Simulation summary

Compound  Symmetry  Case  Method  Remark  Result  experimental value
In2PbFeCl6  #148  uniaxial strain ε = -1.6% along [11-20]  r²SCAN  -  total magnetic moment per atom 0.40 Bohr magnetons per atom  -
WAlO4  #12  +2.4% (001) biaxial strain, out-of-plane dimension fixed  GLLB-SC  doubtful  conduction-band effective mass 5.46 m_e  -
GaAlNBi  Pmn21  +1.2% biaxial strain in the (010) plane  r2SCAN+D3(BJ)  -  longest center-to-vertex distance in the N coordination polyhedron 1.998 Å; εzz (z normal to the (010) plane) -0.724 %  -
C4H20B4Cl2P2O6  P-1  -  LDA  doubtful: it includes the strain energy of another functional's geometry  E_form -0.85 eV per atom  -
PdCo2PtGe2  Amm2  at 1.5 GPa  MACE-MPA-0 (machine-learned potential)  -  cell volume per atom 13.7 Å^3/atom  -
L12 CrPd3  Pm-3m  +1.6% biaxial strain in the (001) plane, other dimensions held  HSE  -  calculated bandgap energy 0.00 eV  -
BeCu2HfTe4  #82  -  HSE  -  calculated minimum vertical band gap 2.080 eV  -
CaNi2O3  #71  -  PET-OMat-S (machine-learned potential)  -  modulus of rigidity (Hill average) 84.24 GPa; Hill-averaged Young's modulus 212.3 GPa; highest Γ-point phonon frequency of the simulation cell 551.5 cm⁻¹; Voigt-Reuss-Hill Poisson ratio ν_VRH 0.260; aggregate compressional wave velocity VP 7.045 km s⁻¹; isotropic aggregate VS 4.012 km s⁻¹  -
Ti5Ta  #189  uniaxial strain ε = -2.4% along [0001]  PBEsol+SOC  -  electronic DOS in a window of about ±0.2 eV centered on the Fermi energy 1.496 states/eV per atom; E_strained − E_unstrained 4.807 meV per atom; axial stress under uniaxial loading (tensile positive) -3.708 GPa  -
fluorite americium dioxide  -  biaxial ε∥ = +2.25%, (001) plane  LDA+U  -  cell volume per atom 13.1 Å^3/atom  unstrained AmO2 (Fm-3m): volume = 12.95 Å³/atom (diffraction)
WMo3N4  #12  -  GGA-PBEsol  -  cell volume per atom 9.8 Å^3/atom  -
In2BiSb  P21/m  -  GGA-PBEsol  -  minimum distance from Sb to its nearest neighbors 3.024 Å; longest center-to-vertex distance in the Sb coordination polyhedron 3.034 Å  -